Simulation summary

Formula; Symmetry; System; experiment; Method; Result
CaC2-type LuC2; I4/mmm; -; -; MACE-MPA-0 (machine-learned potential); lowest optical phonon at the zone centre (negative if imaginary) 296.0 cm⁻¹
Cu2O; Pn-3m; +2.4% biaxial strain in the (111) plane, other dimensions held; -; revPBE+D3; lowest optical phonon at the zone centre (negative if imaginary) 30.61 cm⁻¹
hieratite (potassium hexafluorosilicate); -; uniaxial [111] strain of +3%, laterally clamped; unstrained K2SiF6 (Fm-3m): refractive index = 1.34 (at 589 nm); r2SCAN; "lowest optical phonon at the zone centre (negative if imaginary) 47.93 cm⁻¹; mean electronic relative permittivity 1.839; long-wavelength refractive index (mean over directions) 1.356; birefringence (extraordinary less ordinary index) -0.001"
Be2ZnCd3Se6; P1; -; -; SevenNet-0+D3(BJ) (machine-learned potential); lowest optical phonon at the zone centre (negative if imaginary) 42.43 cm⁻¹
titanium nitride (TiN); -; -3% isotropic strain within the (001) plane; -; LDA; lowest optical phonon at the zone centre (negative if imaginary) 509.8 cm⁻¹
2H-WSe2; P63/mmc; -; -; r2SCAN+rVV10; lowest optical phonon at the zone centre (negative if imaginary) 21.86 cm⁻¹
hexagonal nickel(II) sulfide; -; +2% uniaxial deformation along [1-100]; -; SevenNet-l3i5 (machine-learned potential); lowest optical phonon at the zone centre (negative if imaginary) 75.89 cm⁻¹
tungstenite (tungsten disulfide); P63/mmc; uniaxial [11-20] strain of -2.25%, laterally clamped; -; r2SCAN+D3(BJ); lowest optical phonon at the zone centre (negative if imaginary) 26.69 cm⁻¹
tetragonal ZnCdTe2; P-4m2; uniaxial [001] strain of +1.6%, laterally clamped; -; PBE; lowest optical phonon at the zone centre (negative if imaginary) 47.35 cm⁻¹
monoclinic In4PO4Cl; C2/m; -; -; SevenNet-l3i5 (machine-learned potential); lowest optical phonon at the zone centre (negative if imaginary) -58.24 cm⁻¹
tetragonal SnHgCdTe4; I-4; -; -; PBE; lowest optical phonon at the zone centre (negative if imaginary) 37.60 cm⁻¹
rhombohedral ZnMgO2; R-3m; +0.75% isotropic strain within the (0001) plane; -; rigid-ion Morse (force field); lowest optical phonon at the zone centre (negative if imaginary) 190.1 cm⁻¹